CsF<sub>6</sub>LiNb (#149) by r²SCAN → net spin moment 0.1 Bohr magnetons per atom
AlO<sub>3</sub>Yb perovskite by r²SCAN → net spin moment 0.2 Bohr magnetons per atom [lab value: saturation moment per atom 0.76 μB (2 K, angle-dependent magnetisation at 5 T)]
Cl<sub>6</sub>CrPbTl (#149) by r2SCAN+U+rVV10 → net spin moment 0.0 Bohr magnetons per atom
Nb2FeRh9 (P4/mmm) by r²SCAN → net spin moment 0.3 Bohr magnetons per atom
LiMoO<sub>4</sub>Si (#63) by r2SCAN+U → net spin moment 0.0 Bohr magnetons per atom
LaSc4 (I4/m) by r²SCAN → net spin moment 0.0 Bohr magnetons per atom
Se<sub>3</sub>Tl<sub>3</sub>U (#11) by r2SCAN+rVV10 → net spin moment 0.4 Bohr magnetons per atom
half-Heusler GdNiSb by r²SCAN → net spin moment 0.0 Bohr magnetons per atom
CrCl<sub>3</sub>·6H<sub>2</sub>O (#167) by r2SCAN+U+rVV10 → net spin moment 0.1 Bohr magnetons per atom
AlMnO<sub>8</sub>W<sub>2</sub> (#2) by r2SCAN+U → net spin moment 0.0 Bohr magnetons per atom
CdO<sub>6</sub>Pb<sub>2</sub>Ru (#14) by r²SCAN → net spin moment 0.2 Bohr magnetons per atom
W7Mn (R-3m) by r²SCAN → net spin moment 0.0 Bohr magnetons per atom
CsPdGaF6 (P312) by r²SCAN → net spin moment 0.0 Bohr magnetons per atom
FeO<sub>6</sub>RuSr<sub>2</sub> (#225) by r2SCAN+U → net spin moment 0.0 Bohr magnetons per atom
AgBr<sub>8</sub>Cd<sub>3</sub> (#12) by r2SCAN+rVV10 → net spin moment 0.0 Bohr magnetons per atom
CaFe5(O2)(PO4)5 (P-1) by r2SCAN+U → net spin moment 0.0 Bohr magnetons per atom